Calculated properties

[MEAM (force field)] rock-salt NbC (Fm-3m), biaxially strained by +2.25% in the (001) plane: volume per atom = 12 A^3/atom; vs experiment: unstrained NbC (Fm-3m): volume = 11.16 Å³/atom (diffraction)
[SevenNet-0 (machine-learned potential)] rutile HfO2 (P4_2/mnm): elastic modulus C44 = 90.90 GPa, ν_VRH = 0.293, longitudinal wave velocity of the polycrystalline aggregate = 5.905 km/s, polycrystalline transverse sound velocity = 3.197 km/s, θD from the mean sound velocity = 455.1 K; vs experiment: HfO2 (P21/c): Debye temperature = 484 K (polycrystal, from elastic constants, from sonic-resonance elastic moduli); HfO2 (phase not stated): Poisson's ratio = 0.25 (bulk value)
[DFT (PBE)] Ni1 Pt1 Si2 (Pmc2_1), -2.4% strain applied along the [010] axis: N(E) within ~0.2 eV of EF = 0.234 states/eV per atom, E_strain = 4.002 meV/atom, uniaxial stress (+ tensile, − compressive) = -4.119 GPa
[PET-MAD-S 1.6+D3(BJ) (machine-learned potential)] Ga1 In1 Se2 (R3m): volume per atom = 27 A^3/atom
[rev-vdW-DF2] Br1 In1 (Cmcm): volume per atom = 32 A^3/atom; vs experiment: volume = 32.67 Å³/atom (diffraction)
[DFT (PBE)] TiO2-B, at 2 GPa: a-axis length = 12.23 angstrom, b-axis length = 3.744 angstrom, c = 6.598 angstrom, theoretical density = 3.674 g/cc, mean nearest-neighbour distance = 1.856 angstrom, shortest bond length from O to its first coordination sphere = 1.769 angstrom; vs experiment: TiO2 (C2/m): a = 12.179, b = 3.741, c = 6.525 Å (powder, diffraction, on the paper's own axes); TiO2 (TiO2(B), monoclinic, C2/m) at ambient pressure: density = 3.73 g/cm³
[r2SCAN meta-GGA] Al3 La2 O9 Y1 (P-3m1), +1.6% strain applied along the [11-20] axis: electron band mass = 0.53 m₀
[DFT (PBE)] Nb1 Se5 Ta1 (P1): calculated minimum direct band gap = 0.273 eV
[PET-OMat-S (machine-learned potential)] HfTi2 (C2/m), +1.2% uniaxial strain along [001]: volume per atom = 19 A^3/atom
[DFT (PBEsol)] LiCuS2 (Pnnm), -4.5% biaxial strain in the (010) plane, other dimensions held: E_strain = 30.72 meV/atom, average in-plane normal stress (+ tensile, − compressive) = -7.337 GPa
[DFT (PBE)] Cs3AuSe (P63/mmc), on the lattice of Cs3AuS: harmonic mean of the directional hole effective masses = 1.999 m₀
[CHGNet 0.3.0+D3(BJ) (machine-learned potential)] Cd1 F3 Rb1 (Pm-3m), biaxially strained by -1.5% in the (110) plane: E_strain = 1.751 meV/atom, average in-plane normal stress (+ tensile, − compressive) = -1.085 GPa
[DFT (PBEsol)] Mn2 Pd1 Pt1 (Pmmm), under uniaxial strain of +3.6% in the [100] direction, other dimensions fixed: mean nearest-neighbour distance = 2.697 angstrom, shortest bond length from Pt to its first coordination sphere = 2.694 angstrom, first-shell Pt bond distance (max.) = 2.855 angstrom
[r2SCAN+rVV10] Ba4MgZr5O15 (Cmmm) (remark: doubtful): harmonic mean of the directional hole effective masses = 1.932 m₀
[GFN1-xTB (tight binding)] NbMoS4, sheet: N(E) within ~0.2 eV of EF = 0.849 states/eV per atom
[r2SCAN meta-GGA] B20 NiSi: volume per atom = 11 A^3/atom; vs experiment: NiSi (Pnma): volume = 12.10 Å³/atom (diffraction)
[DFT-LDA] zinc-blende SiGe: volume per atom = 21 A^3/atom
[rev-vdW-DF2] Bi3 Ge1 Sb1 Se7 (P3m1): formation energy per atom = -0.3 eV/atom
[r2SCAN meta-GGA] C1 O4 Si1 (P2_1) (remark: doubtful): harmonic mean of the directional hole effective masses = 2.652 m₀
[DFT (PBEsol)] cubic K2OsBr6, -2% strain applied along the [001] axis: theoretical density = 4.691 g/cc, mean nearest-neighbour distance = 2.722 angstrom, shortest bond length from Br to its first coordination sphere = 2.470 angstrom, first-shell Br bond distance (max.) = 2.477 angstrom, average lateral strain = 0.805 %
[Stillinger-Weber (force field)] Cd4 Hg2 Se5 Te1 (P3m1): volume per atom = 29 A^3/atom
[DFT (PBE)] Cl2 K1 Rb1 (P4/mmm): min. optical phonon freq. at Γ (imag. as negative) = 50.04 cm⁻¹, orientationally averaged electronic relative permittivity εr,∞ = 2.278, mean long-wavelength refractive index = 1.509, birefringence n∥ − n⊥ relative to the optic axis = 0.000
[DFT (PBEsol)] K1 Li1 O6 Ta2 (R3), +1% strain applied along the [0001] axis: volume per atom = 12 A^3/atom
[DFT (PBE)] Au2 In2 Sb1 Sn1 (Pmm2): formation energy per atom = -0.1 eV/atom